GdPt (Pnma) was studied in r2SCAN, where its Gd spin magnetic moment ms equals 7.08 μB.
GdFe₃(BO₃)₄ (R32, #155) was studied in LAK, where its Gd spin magnetic moment ms equals 6.95 μB and its Fe spin magnetic moment ms equals 4.02 μB.
Within revPBE, CsGdCdSe₃ (Cmcm, #63) is found to have a Gd spin magnetic moment ms of 6.89 μB.
Within rVV10, GdPd (Cmcm, #63) is found to have a Gd spin magnetic moment ms of 6.96 μB.
Within r2SCAN+D3, Ca₄GdO(BO₃)₃ (Cm, #8) is found to have a Gd spin magnetic moment ms of 6.84 μB.
GdRh₂Si₂ (I4/mmm, #139) was studied in optB88-vdW, where its Gd spin magnetic moment ms equals 7.00 μB.
Within vdW-DF3-opt2, LiGdF₄ (I4₁/a, #88) is found to have a Gd spin magnetic moment ms of 6.83 μB.
GdAgGe (P-62m) was studied in HSE06+D3, where its Gd spin magnetic moment ms equals 7.10 μB.
gadolinium orthoferrite (GdFeO₃) was studied in rVV10, where its Gd spin magnetic moment ms equals 6.78 μB and its Fe spin magnetic moment ms equals 3.49 μB.
Within PBE+D3, orthorhombic GdMnO₃ is found to have a Gd spin magnetic moment ms of 6.76 μB and a Mn spin magnetic moment ms of 3.22 μB.
GdNi (Cmcm, #63) was studied in optB88-vdW, where its Gd spin magnetic moment ms equals 6.96 μB and its Ni spin magnetic moment ms equals 0.03 μB. As measured, GdNi (Cmcm) has an ordered moment of 0.11 μB (orthorhombic CrB type, for Ni, 25 K, Ni L2).
GdC₂ (I4/mmm, #139) was studied in vdW-DF2, where its Gd spin magnetic moment ms equals 6.79 μB.
GdScS3 (Pnma) was studied in vdW-DF3-opt2, where its Gd spin magnetic moment ms equals 6.89 μB.
Ba2GdNbO6 (I4/m) was studied in r2SCAN0, where its Gd spin magnetic moment ms equals 6.88 μB.